Simulation summary

Task: estimate the PBE result for SrIr2 (Fd-3m).
Answer: volume 19.5 Å³ per atom

Task: estimate the PBEsol result for VNb2N3 (P-6m2).
Answer: density of states within about 0.2 eV of the Fermi level 0.145 states/eV per atom, Drude plasma energy (mean over directions) 1.713 eV, Drude plasma energy (in the basal plane) 1.880 eV, Drude plasma energy (along c) 1.315 eV, resistivity times mean free path, ρλ (mean over directions) 49.88 10⁻¹⁶ Ω m² and resistivity times mean free path, ρλ (in the basal plane) 40.85 10⁻¹⁶ Ω m²

Task: estimate the PBEsol result for c-boron monophosphide.
Answer: volume 11.6 Å³ per atom
In the lab, it shows a volume of 11.77 Å³/atom (diffraction).

Q: What does PET-OMAD-S (machine-learned potential) give for rhombohedral barium metatitanate (at 2.5 GPa)?
A: The volume is 12.5 Å³ per atom.
In the lab, BaTiO3 (R3m) at ambient pressure shows a volume of 12.84 Å³/atom (diffraction).

Task: estimate the GW (G0W0@PBE) result for aluminium nitride ((0001) in-plane biaxial strain of +1.5%).
Answer: computed smallest direct gap 5.470 eV
Experiment gives unstrained AlN (2H, P63mc) a band gap of 6.2 eV (direct).

Q: What does HSEsol give for In2GaN3 (Immm)?
A: The computed band gap is 1.38 eV.

Task: estimate the PBE result for Cu2As (P4/nmm).
Answer: density of states within about 0.2 eV of the Fermi level 0.359 states/eV per atom

Task: estimate the LDA result for AgSn (P-3m1) (on the lattice of AgAl).
Answer: computed band gap 0.00 eV